Task: estimate the PBEsol result for Cs2NaNF6 (space group Fm-3m) (at a pressure of 9 GPa).
Answer: V/N 13 Å3/atom

Q: What does MACE-MPA-0+D3(BJ) (machine-learned potential) give for cesium arsenate (Cs3AsO4) (space group Imm2)?
A: The V/N is 24 Å3/atom.
Experiment gives Cs3AsO4 (Pnma) a volume of 23.30 Å³/atom (diffraction).

Task: estimate the r²SCAN result for FeCoAl (space group P6_3/mmc) (remark: doubtful).
Answer: V/N 12 Å3/atom

Task: estimate the PBEsol result for Cu4Ga4SeSTe6 (space group Pm).
Answer: V/N 21 Å3/atom

Q: What does r2SCAN+rVV10 give for Sr4Hg5La (space group P4/mmm)?
A: The V/N is 30 Å3/atom.

Task: estimate the PBEsol result for BaLaTi2N5 (space group P4/mmm) (+1.5% uniaxial strain along [001]).
Answer: V/N 14 Å3/atom

Task: estimate the PET-MAD-S 1.6 (machine-learned potential) result for Sn4Ge2S3Te3 (space group P2/m) (at a pressure of 4.5 GPa).
Answer: V/N 25 Å3/atom

Q: What does MACE-MPA-0 (machine-learned potential) give for Pb3ZnSSe3 (space group Cm)?
A: The V/N is 29 Å3/atom.

Q: What does PBEsol give for ordered Sb0.5P3.5Al3 (space group R3m)?
A: The V/N is 22 Å3/atom.

Q: What does PET-OMat-S (machine-learned potential) give for Ni6HfGe4 (space group P-6m2)?
A: The V/N is 13 Å3/atom.

Q: What does HISS give for MgCdRh8Zn4Ge2 (space group I4/mmm)?
A: The V/N is 14 Å3/atom.

Q: What does PBEsol give for ordered Cd0.75Hg0.25Te (space group Pmm2)?
A: The V/N is 34 Å3/atom.

Task: estimate the PBEsol result for Bi3SbS3 (space group P2_1/m) ((100) plane strained biaxially by +2%).
Answer: V/N 30 Å3/atom

Task: estimate the SevenNet-l3i5 (machine-learned potential) result for EuGe2-type barium disilicide (+1.6% uniaxial deformation along [11-20]).
Answer: V/N 26 Å3/atom
When unstrained BaSi2 (P-3m1) is measured, the volume is 25.20 Å³/atom (diffraction).

Q: What does r²SCAN give for In4GeBi2Te (space group I-42m)?
A: The V/N is 36 Å3/atom.

Q: What does SevenNet-0 (machine-learned potential) give for SrCaZr2O6 (space group Pmn21)?
A: The V/N is 14 Å3/atom.